DFT results

1. orthorhombic SrLaIr2Ge4 in Amm2, no. 38, (010)-oriented surface, d_slab = 6.6 Å: DFT-HSE06 calculated band gap 0.0 eV
2. CaSnN2 in R-3m: DFT-HSE06 calculated band gap 2.7 eV [measured: band gap 2.3 eV (UV-vis diffuse reflectance)]
3. tetragonal AcZnAsO in P4/nmm, no. 129, (100)-oriented surface, d_slab = 4.1 Å: HSEsol calculated band gap 1.7 eV
4. orthorhombic SrNiF4 in Cmc21, no. 36, (010)-oriented surface, d_slab = 14.3 Å: DFT (LDA) (remark: not the ground state) calculated band gap 0.3 eV
5. γ-CsPbI3 in Pnma: AM05 calculated band gap 2.5 eV
6. trigonal Rh2Pt in P-3m1, no. 164, (0001)-oriented surface, d_slab = 6.6 Å: DFT-HSE06 calculated band gap 0.0 eV
7. β-MoTe2: mTASK calculated band gap 0.0 eV [measured: MoTe2 (1T', P21/m): optical gap 0.06 eV (monolayer, mechanically exfoliated, approximate, FTIR absorption)]
8. rhombohedral ordered MgSe0.5Te0.5 in R3m, no. 160, (11-20)-oriented surface, d_slab = 6.6 Å: DFT (LDA) calculated band gap 2.2 eV
9. MgLaZnIn in F-43m, (110) surface, 7.7 Å film: DFT-HSE06 calculated band gap 0.0 eV
10. NaP, (001)-oriented film, approx. thickness 10 Å, K instead of the outermost Na: HSEsol calculated band gap 1.1 eV
11. LaO, (110)-oriented film, approx. thickness 10 Å, Er instead of the outermost La: DFT-PBEsol calculated band gap 0.0 eV
12. rhombohedral SrCaRhGa in R3m, no. 160, (11-20)-oriented surface, d_slab = 4.3 Å: DFT-HSE06 calculated band gap 0.0 eV
13. Zn5SSe2Te2 in Cm, (010) surface, 8.2 Å film: HISS calculated band gap 3.2 eV
14. Nb2WMo in F-43m, (110) surface, 4.5 Å film: DFT (LDA) calculated band gap 0.0 eV
15. trigonal SrSbAsO6 in P312, no. 149, (11-20)-oriented surface, d_slab = 10.2 Å: DFT-HSE06 calculated band gap 4.3 eV
16. orthorhombic Ti6RuCu5 in Cmm2, no. 35, (010)-oriented surface, d_slab = 19.6 Å: DFT-r2SCAN calculated band gap 0.0 eV
17. orthorhombic GaAl2PAs2 in Immm, no. 71, (001)-oriented surface, d_slab = 17.0 Å: DFT-HSE06 calculated band gap 0.0 eV
18. tetragonal CaPd4In2 in P42/mnm, no. 136, (100)-oriented surface, d_slab = 7.8 Å: DFT-HSE06 calculated band gap 0.0 eV
19. AgInSe2, (11-20)-oriented film, ca. 9 Å thick, in the ordered crystal's own setting, outermost Se sites occupied by Te: HISS calculated band gap 1.7 eV
20. tetragonal Hf4NbC5 in I4/m, no. 87, (100)-oriented surface, d_slab = 14.5 Å: DFT-HSE06 calculated band gap 0.0 eV
21. monoclinic YMoN3 in P21/m, no. 11, (010)-oriented surface, d_slab = 5.4 Å: HISS calculated band gap 2.6 eV
22. BaPb4Se5 in Immm, (010) surface, 9.3 Å film: DFT-r2SCAN calculated band gap 1.4 eV
23. hexagonal ordered Sc2Ga0.5Al0.5N in P-6m2, no. 187, (11-20)-oriented surface, d_slab = 4.8 Å: DFT-HSE06 calculated band gap 0.0 eV
24. tetragonal CaRuP in P4/nmm, no. 129, (101)-oriented surface, d_slab = 10.4 Å: AM05 calculated band gap 0.0 eV